Calculated properties

Task: estimate the PET-OMat-S (machine-learned potential) result for tetragonal K2MoF5 (No. 123) (remark: not the ground state; without LO-TO splitting).
Answer: highest-frequency Γ mode without LO–TO splitting 587 1/cm

Q: What does HSEsol give for Hf2Ti2O (P4/mmm) (remark: without LO-TO splitting)?
A: The highest-frequency Γ mode without LO–TO splitting is 499 1/cm.

Q: What does DFT-r2SCAN give for monoclinic InGa3As3N (No. 6) (remark: without LO-TO splitting)?
A: The highest-frequency Γ mode without LO–TO splitting is 562 1/cm.

Q: What does DFT-PBEsol give for trigonal MgPb3Sn2Se6 (No. 156) (+1.8% shear strain between [11-20] and [1-100]) (remark: without LO-TO splitting)?
A: The highest-frequency Γ mode without LO–TO splitting is 231 1/cm.

Measurements on TeO2 (P43212) at ambient pressure find a highest zone-centre phonon of 786 cm⁻¹ (single crystal, 85 K, Raman scattering).
Task: estimate the DFT-PBEsol result for monoclinic TeO2 (tellurium dioxide) (No. 5) (at 1.5 GPa) (remark: without LO-TO splitting).
Answer: highest-frequency Γ mode without LO–TO splitting 708 1/cm

Task: estimate the DFT-r2SCAN result for NaRa2O6Br (Fm-3m) (remark: without LO-TO splitting).
Answer: highest-frequency Γ mode without LO–TO splitting 625 1/cm

Q: What does DFT-HSE06 give for tetragonal MgIn2SnAs4 (No. 121) (at 1 GPa) (remark: without LO-TO splitting)?
A: The highest-frequency Γ mode without LO–TO splitting is 297 1/cm.

Task: estimate the DFT-r2SCAN result for tetragonal WNi3Cd2 (No. 123) (remark: without LO-TO splitting).
Answer: highest-frequency Γ mode without LO–TO splitting 235 1/cm

Task: estimate the DFT-PBEsol result for K2AuBr2Cl2 (Cmmm) (-1% biaxial strain in the (001) plane) (remark: without LO-TO splitting).
Answer: highest-frequency Γ mode without LO–TO splitting 270 1/cm

Task: estimate the DFT-PBEsol result for cubic HfNb2O7 (No. 205) (at 4 GPa) (remark: without LO-TO splitting).
Answer: highest-frequency Γ mode without LO–TO splitting 1000 1/cm

Task: estimate the DFT-HSE06 result for cubic Ra2MgSeO6 (No. 225) (remark: without LO-TO splitting).
Answer: highest-frequency Γ mode without LO–TO splitting 662 1/cm

Task: estimate the MACE-MPA-0 (machine-learned potential) result for PbSi7C2Ge6 (Imm2) (+1.6% uniaxial strain along [001]) (remark: without LO-TO splitting).
Answer: highest-frequency Γ mode without LO–TO splitting 478 1/cm

Task: estimate the r2SCAN+D3(BJ) result for hexagonal YFI2 (No. 194) (+3% biaxial strain in the (11-20) plane, other dimensions held) (remark: without LO-TO splitting).
Answer: highest-frequency Γ mode without LO–TO splitting 296 1/cm

Task: estimate the PET-OMat-S (machine-learned potential) result for orthorhombic HfNb5 (No. 65) (remark: without LO-TO splitting).
Answer: highest-frequency Γ mode without LO–TO splitting 182 1/cm

Q: What does DFT-PBEsol give for tetragonal BeHgSn2As4 (No. 121) (remark: without LO-TO splitting)?
A: The highest-frequency Γ mode without LO–TO splitting is 496 1/cm.

Task: estimate the DFT-r2SCAN result for Ca2Pt5AuAl4 (Cmmm) (+1.5% uniaxial strain along [001]) (remark: without LO-TO splitting).
Answer: highest-frequency Γ mode without LO–TO splitting 405 1/cm

Task: estimate the DFT-r2SCAN result for tetragonal BaPdSiGe2 (No. 107) (+1% biaxial strain in the (100) plane) (remark: without LO-TO splitting).
Answer: highest-frequency Γ mode without LO–TO splitting 261 1/cm

Q: What does PET-OMAD-S (machine-learned potential) give for Lu2YAlO6 (R-3) (remark: without LO-TO splitting)?
A: The highest-frequency Γ mode without LO–TO splitting is 618 1/cm.

Task: estimate the DFT-PBEsol result for CoAuSn4 (P4/mmm) (remark: without LO-TO splitting).
Answer: highest-frequency Γ mode without LO–TO splitting 173 1/cm

Task: estimate the SevenNet-0 (machine-learned potential) result for HfZrMoPd (P4mm) (remark: doubtful: it relaxed to a cell whose proportions differ from the given one's by over 8%; without LO-TO splitting).
Answer: highest-frequency Γ mode without LO–TO splitting 169 1/cm

Q: What does DFT-PBEsol give for monoclinic Lu3ScC2F4 (No. 8) (remark: without LO-TO splitting)?
A: The highest-frequency Γ mode without LO–TO splitting is 631 1/cm.

Task: estimate the DFT-PBEsol result for rhombohedral Pt2Co3 (No. 166) (on the lattice of Pt2Cu3) (remark: without LO-TO splitting).
Answer: highest-frequency Γ mode without LO–TO splitting 276 1/cm

Q: What does DFT-r2SCAN give for HfGeO4 (I41/a) (+2.4% uniaxial strain along [100], other dimensions held) (remark: without LO-TO splitting)?
A: The highest-frequency Γ mode without LO–TO splitting is 774 1/cm.

Q: What does DFT-PBEsol give for trigonal Ge6SiC (No. 156) (-0.75% biaxial strain in the (0001) plane) (remark: without LO-TO splitting)?
A: The highest-frequency Γ mode without LO–TO splitting is 629 1/cm.